First-principles data

MnFe (Pm-3m) | r2SCAN meta-GGA | density of states within about 0.2 eV of the Fermi energy 1.178 states/eV per atom | average band velocity magnitude at E_F 3.037 10⁵ m/s | spin polarisation in the vicinity of the Fermi level -80.13 % | highest spin moment of any atom 3.469 Bohr magnetons
ReOF4 (C2/c) | BEEF-vdW | highest spin moment of any atom 0.808 Bohr magnetons
LaPO4 (I4_1/a) | SCAN (remark: doubtful: it includes the strain energy of another functional's geometry) | ΔE_f -3.35 eV per atom; vs expt.: LaPO4 (P21/c): formation enthalpy -1994 kJ/mol, or -3.445 eV/atom (powder, 298 K, oxide melt solution calorimetry)
PdCo2Fe9 (P4/mmm) | DFT-LDA | total magnetic moment per atom 2.12 Bohr magnetons per atom
W2AuSe4 (Fd-3m) | HSE06 hybrid DFT | calculated band-gap energy 0.00 eV
HfO2 (Pbcn), [001] axis strained uniaxially by +0.75% | GLLB-SC (remark: doubtful) | directionally averaged hole effective mass (harmonic mean) 2.018 m0
Hf2SnS3Se3 (P3m1) | DFT-LDA (remark: doubtful: it includes the strain energy of another functional's geometry) | ΔE_f -1.19 eV per atom
Pb5SnSe3TeS2 (Cm) | DFT (PBEsol) (remark: doubtful: the gap is so narrow that the bands may be inverted) | effective mass of electrons 0.30 m0
chalcostibite CuSbS2 (Pnma) | HSE06 hybrid DFT | average volume per atom 21.0 Å^3/atom; vs expt.: volume 20.69 Å³/atom (diffraction)
Al2GaP3 (P3m1), [0001] axis strained uniaxially by -0.8% | GFN1-xTB (tight binding) | average volume per atom 21.7 Å^3/atom
K2V2Al2O7 (Cm) | r2SCAN meta-GGA | highest spin moment of any atom 1.760 Bohr magnetons
rock salt CdSe | rev-vdW-DF2 | calculated band-gap energy 0.00 eV; vs expt.: CdSe (hexagonal, P63mc): band gap 1.74 eV
YNiSb (F-43m) | DFT (PBEsol) | calculated band-gap energy 0.29 eV
ordered Hf0.25Ti0.75O2 (C2/m) | AM05 | directionally averaged hole effective mass (harmonic mean) 2.510 m0
InGa4As4Sb (Cm) | r2SCAN meta-GGA | effective mass of electrons 0.03 m0
GaNaSe2 (Ibam), lattice fixed to that of AgGaSe2 | DFT-LDA (remark: doubtful) | directionally averaged hole effective mass (harmonic mean) 0.467 m0